DFT results

Experimentally, SrSi (Cmcm) has a volume of 27.64 Å³/atom (diffraction). DFT-r2SCAN gives strontium monosilicide in Cmcm, No. 63 a volume of 27.7 Å³/atom. DFT-r2SCAN predicts that Ge3C in P-4m2 has a formation energy of 0.53 eV/atom. In the lab, unstrained KO3Br (R3m) shows a volume of 16.95 Å³/atom (diffraction). PET-OMat-S (machine-learned potential) predicts that KO3Br in R3m, No. 160 (under biaxial strain of +2.4% in the (0001) plane) (remark: doubtful: it relaxed to a cell whose proportions differ from the given one's by over 8%) has a volume of 19.4 Å³/atom. Experimentally, unstrained BAs (cubic, F-43m) has a bulk modulus of 148 GPa. DFT-PBEsol gives cubic BAs in F-43m (-1.2% biaxial strain in the (110) plane) a bulk modulus of 153 GPa. Experimentally, LuAu2 (I4/mmm) has a = 3.623, c = 8.875 Å (MoSi2 type). DFT-PBEsol gives LuAu2 in I4/mmm, No. 139 a density of 16.34 g/cm³, a mean distance to the nearest neighbour of 2.928 Å, a lattice constant a of 3.619 Å, a lattice constant c of 8.832 Å and a mean distance from the Lu site to its 10 nearest neighbours of 2.948 Å. DFT-PBEsol predicts that Ti2CGe MAX phase in P6_3/mmc, No. 194 (at 12 GPa) has a change in volume of -6.050 %. As measured, ZnS (F-43m) at ambient pressure has a volume of 19.78 Å³/atom (diffraction). WC predicts that cubic zinc sulfide (at 4.5 GPa) has a volume of 18.2 Å³/atom. DFT-PBEsol predicts that delafossite CuGaO2 in R-3m (+1.2% uniaxial strain along [0001]) has a lowest optical phonon at the zone centre (negative if imaginary) of 130.4 cm⁻¹, a mean lattice thermal conductivity at 300 K of 27.76 W/(m K) and a mean lattice thermal conductivity at 300 K with a single isotope of each element of 28.32 W/(m K).